Crystal & Space group & Case & Theory & Remark & Result & experiment \\
\hline
wurtzite SiGe & P63mc & - & hybrid DFT (HSE06) & - & calculated electronic band gap 1.00 eV & Si0.5Ge0.5 (alloy, amorphous): optical gap 1.45 eV (film, hydrogenated a-Si,Ge:H, about 50 at.% Ge, glow discharge, Tauc plot) \\
γ-Fe & - & - & PET-OMat-S (machine-learned potential) & not the ground state & Voigt–Reuss–Hill shear modulus 99.28 GPa; Hill-averaged Young's modulus 226.6 GPa; stiffness matrix element C11 164.8 GPa; stiffness matrix element C12 75.64 GPa; stiffness matrix element C44 168.3 GPa; νH 0.141 & Young's modulus 120 GPa (austenite (fcc), 1185 K, dynamic technique), C11 154 GPa (γ (fcc), single crystal, 1428 K, adiabatic, approximate), C12 122 GPa (fcc, 1428 K), C44 77 GPa (fcc, 1428 K); Fe (Im-3m): shear modulus 81.6 GPa (293 K); Fe (bcc, Im-3m): Poisson's ratio 0.293 \\
Hf2Nb3N5 & #166 & - & DFT (r2SCAN) & - & formation enthalpy -1.44 eV per atom & - \\
In2GaAl3N6 & P3m1 & at 10 GPa & HSE06@PBE & - & calculated lowest direct bandgap 2.300 eV & - \\
Sn2GeSiO8 & #47 & +1.6% axial strain along [100] at fixed cross-section & MACE-MPA-0 (machine-learned potential) & - & strain energy 3.413 meV/atom; tension-positive uniaxial stress 6.207 GPa & - \\
Pb2SnHfO6 & #99 & - & DFT (PBE) & - & formation enthalpy -1.89 eV per atom & - \\
TiO2 & #136 & fixed HfO2 cell & DFT (PBEsol) & - & calculated electronic band gap 1.54 eV & unstrained TiO2 (rutile, P42/mnm): band gap 3.05 eV (298 K) \\
HfSn3S7Se & #6 & uniaxially strained by +2% along [100] & PBE+D3(BJ) & - & cell volume per atom 23.0 Å3/atom & - \\
TaWTiN3 & #174 & fixed TaWMoN3 cell & DFT (PBEsol) & doubtful & density of electronic states g(E) within roughly 0.2 eV on either side of the Fermi level 0.136 states/eV per atom & - \\
GeBi2S2Te2 & - & 2D sheet, both in-plane lattice constants changed by +1.5% & PBE+SOC & - & calculated electronic band gap 0.00 eV & - \\
NaV4O10 & #12 & - & PBE+U & - & cell volume per atom 13.4 Å3/atom & - \\
Zn2HfSnO6 & #146 & sheared by +3% between the [0001] and [11-20] axes & DFT (PBE) & - & effective mass of electrons 0.28 m₀ & - \\
Sn5Si3 & #8 & - & optB88-vdW & - & formation enthalpy 0.18 eV per atom & - \\
InScO3 & #156 & fixed LuScO3 cell & DFT (r2SCAN) & - & effective mass of electrons 0.37 m₀ & - \\
Ti3Co2Si3 & #193 & - & DFT (PBE) & - & cell parameter a 7.060 angstrom; cell length c 4.901 angstrom & - \\
NiHf2 & #225 & - & DFT (PBEsol) & - & cell volume per atom 19.2 Å3/atom & NiHf2 (I4/mcm): volume 17.95 Å³/atom (diffraction) \\
ZnNi2O4 spinel & - & - & revTPSS & - & density of electronic states g(E) within roughly 0.4 eV on either side of the Fermi level 0.469 states/eV per atom; spin polarisation near the Fermi level 97.78 %; largest single-site spin moment (m_max) 0.832 Bohr magnetons & - \\
LaVO3 & #167 & - & DFT (PBEsol) & - & cell parameter a 5.536 angstrom; cell length c 13.21 angstrom; calculated density 6.756 g/cc; mean NN distance 2.060 angstrom; minimum first-shell distance around V 1.975 angstrom; d_max from V to its first coordination shell 1.975 angstrom & - \\
CuAlBr4 & Cmmm & - & PBE+D3(BJ) & - & effective mass of electrons 0.30 m₀ & - \\
In3GaSe2S2 & R3m & -1.5% biaxial strain in the (0001) plane & DFT-LDA & - & effective mass of electrons 0.11 m₀ & - \\
La2NiZnS6 & #148 & biaxially strained by +1% in the (0001) plane & DFT (PBE) & - & cell volume per atom 20.2 Å3/atom & - \\
HfPtTe4 & #10 & - & PET-OMat-S (machine-learned potential) & doubtful: it includes the strain energy of another functional's geometry & formation enthalpy -0.48 eV per atom & - \\
TaGe & #109 & - & DFT (PBE) & - & calculated density 11.63 g/cc; mean NN distance 2.626 angstrom; cell parameter a 3.477 angstrom; cell length c 11.98 angstrom; average distance from the Ge site to its 6 nearest neighbors 2.652 angstrom & - \\
MgCr4S8 & R3m & - & hybrid DFT (HSE06) & - & net magnetic moment μ 0.77 μ_B/atom & - \\
Y2C3 & I-43d & - & DFT (PBEsol) & - & density of electronic states g(E) within roughly 0.4 eV on either side of the Fermi level 0.358 states/eV per atom & - \\
Zr2TiSiO8 & #82 & - & MACE-MPA-0+D3(BJ) (machine-learned potential) & without LO-TO splitting & highest-frequency Γ mode without LO–TO splitting 794 cm-1 & - \\
Ba2Pd4PAs3 & #99 & under biaxial strain of +2% in the (110) plane, other dimensions fixed & PET-OMat-S (machine-learned potential) & - & strain energy 6.726 meV/atom; average in-plane stress (tensile positive) 2.249 GPa & - \\
HfPtSe4 & #10 & - & PET-MAD-S 1.6+D3(BJ) (machine-learned potential) & - & cell volume per atom 23.1 Å3/atom & - \\
ε-Cu3Sn & #59 & - & DFT (PBEsol) & - & cell volume per atom 13.9 Å3/atom & volume 14.05 Å³/atom (diffraction) \\
CdLu2S4 & Fd-3m & - & DFT (PBEsol) & doubtful & calculated lowest direct bandgap 0.942 eV & band gap 2.5 eV (powder, 300 K, optical) \\
Mg3Cd5O8 & #6 & - & SevenNet-0 (machine-learned potential) & - & bulk modulus B 96 GPa & - \\
CoBiVO5 & #2 & - & PBE+U & - & cell parameter a 5.331 angstrom; unit-cell parameter b 6.979 angstrom; cell length c 7.068 angstrom & - \\